Calculated properties

NiAs-type NiSb, +1.5% [0001] uniaxial strain by DFT (LDA) -> volume 16.4 Å³/atom; vs lab value: unstrained NiSb (P63/mmc): volume = 17.22 Å³/atom (diffraction)
SnSi$_3$ (space group P3m1) by RPBE -> energy of formation 0.15 eV/atom
zinc-blende CdTe (space group F-43m), at 1 GPa by DFT-PBEsol -> hole mass (harmonic mean over directions) 0.143 m_e; vs lab value: CdTe (zincblende, F-43m) at ambient pressure: hole mass = 0.66 m_e (77 K)
rutile MgF2 (space group P42/mnm), at 3 GPa by DFT-PBEsol -> shear modulus (Hill average) 52.37 GPa, Young's modulus (Hill average) 136.4 GPa, elastic constant C11 148.9 GPa, elastic constant C12 110.2 GPa, elastic constant C13 75.48 GPa; vs lab value: MgF2 (P42/mnm) at ambient pressure: shear modulus = 53.9 GPa, C11 = 140.8 GPa (single crystal, 300 K), C13 = 62 GPa (single crystal); MgF2 (sellaite, P42/mnm) at ambient pressure: C12 = 89.5 GPa (single crystal); MgF2 (tetragonal, P42/mnm) at ambient pressure: Young's modulus = 138.5 GPa
rhombohedral BaTiO$_3$ (space group R3m) by PET-OMAD-S+D3(BJ) (machine-learned potential) -> volume 12.4 Å³/atom; vs lab value: volume = 12.84 Å³/atom (diffraction)
zinc-blende ZnSe (space group F-43m), +0.75% biaxial strain parallel to (001) by r2SCAN+D3(BJ) -> calculated smallest direct gap 1.871 eV; vs lab value: unstrained ZnSe (zincblende, F-43m): band gap = 2.7 eV (298 K)
K4ZnAs2 (space group R-3m), at 1.5 GPa by DFT (LDA) -> volume 31.4 Å³/atom; vs lab value: K4ZnAs2 (R-3m) at ambient pressure: volume = 36.67 Å³/atom (293 K, diffraction)
TaNbMo$_2$ (space group P2/m) by DFT-r2SCAN (remark: without LO-TO splitting) -> top optical phonon 240 cm-1
A15 Nb3Sn (space group Pm-3n) by DFT-r2SCAN -> lattice constant a 5.305 Å, density 8.841 g/cm³, mean distance to the nearest neighbour 2.731 Å; vs lab value: a = 5.29 Å (beta-W type, 75.1 at.% Nb), density = 8.92 g/cm³
beta-PbO$_2$ (space group P4$_2$/mnm) by DFT-r2SCAN -> volume 14.2 Å³/atom; vs lab value: volume = 13.88 Å³/atom (diffraction)
Li$_2$IrGa (space group F-43m) by PET-OMAD-S (machine-learned potential) (remark: without LO-TO splitting) -> top optical phonon 434 cm-1
α-NbPd$_3$ by DFT-PBEsol (remark: without LO-TO splitting) -> top optical phonon 210 cm-1